WC run on Pb3S2Se (No. 139), biaxially strained by +0.8% in the (001) plane finished: calculated minimum direct energy gap = 0.370 eV
PET-MAD-S 1.6+D3(BJ) (machine-learned potential) run on ZrCl4 (P2/c), at 8 GPa finished: volume per atom = 21.4 A^3/atom; vs measured: ZrCl4 (P2/c) at ambient pressure: volume 27.82 Å³/atom (diffraction)
DFT (PBEsol) run on RbYS2 (R-3m) finished: compression modulus = 47 GPa
DFT (PBE) run on laffittite (AgHgAsS3), biaxially strained by +0.8% in the (010) plane finished: volume per atom = 23.9 A^3/atom; vs measured: unstrained AgHgAsS3 (Cc): volume 21.86 Å³/atom (diffraction)
DFT-LDA run on GaTe (gallium monotelluride), two-dimensional crystal (remark: doubtful) finished: mh* (harmonic average over directions) = 2.058 m_0
HSE06@PBE run on SrGa2As2 (No. 14) finished: calculated electronic band gap = 1.54 eV
DFT (PBEsol) run on Zn3InGaO6 (No. 160) finished: unit-cell parameter a = 3.289 angstrom, lattice parameter c = 41.37 angstrom, D_calc = 6.125 g cm⁻³, avg. NN distance rNN = 1.971 angstrom, min. Zn–1NN distance = 1.950 angstrom, longest Zn–neighbour distance in the first coordination sphere = 1.994 angstrom
RPBE run on FeNiO2 (No. 12), -0.5% [010] uniaxial strain (remark: doubtful: the average over energy may be far from the value at the Fermi level itself, and can even change the other way) finished: density of states N(E) averaged over approximately EF ± 0.4 eV = 0.745 states/eV per atom
DFT (PBE) run on HfVN2 (No. 187), at the lattice parameters of HfTaN2 finished: avg. NN distance rNN = 2.216 angstrom, mean V-site bond distance (CN = 6) = 2.188 angstrom
MACE-MPA-0 (machine-learned potential) run on Ru3Ir (Pmm2) finished: volume per atom = 14.0 A^3/atom
DFT-LDA run on ordered Si2.5Ge0.5C2 (No. 156), pressure: 8 GPa finished: calculated electronic band gap = 0.00 eV
r2SCAN meta-GGA run on Pb2SSe (P4/mmm) finished: compression modulus = 55 GPa
DFT (PBEsol) run on NaLi2Sc3N3Cl3 (No. 8) (remark: doubtful) finished: effective mass of electrons = 0.90 m_0
DFT (PBE) run on NbWSi4 (No. 12), biaxially strained by +2.25% in the (100) plane finished: unit-cell parameter a = 8.631 angstrom, lattice parameter b = 3.330 angstrom, lattice parameter c = 6.663 angstrom, D_calc = 7.308 g cm⁻³, avg. NN distance rNN = 2.645 angstrom, min. Si–1NN distance = 2.633 angstrom
LAK run on Ag3In (No. 164), biaxially strained by -1.2% in the (0001) plane finished: density of states N(E) averaged over approximately EF ± 0.2 eV = 0.277 states/eV per atom, ΔE vs. the undeformed cell = 1.937 meV/atom, mean biaxial stress (tension positive) = -1.103 GPa
DFT-LDA run on ordered In0.25Ga0.75As0.75Sb0.25 (No. 8), +4.5% [001] uniaxial strain finished: volume per atom = 25.8 A^3/atom